DFT results

Nb₂O₅ (Cm, No. 8) / PBEsol / cell volume per atom: 14.6 Å³/atom; vs measured: Nb2O5 (C2/c): volume = 11.91 Å³/atom (diffraction)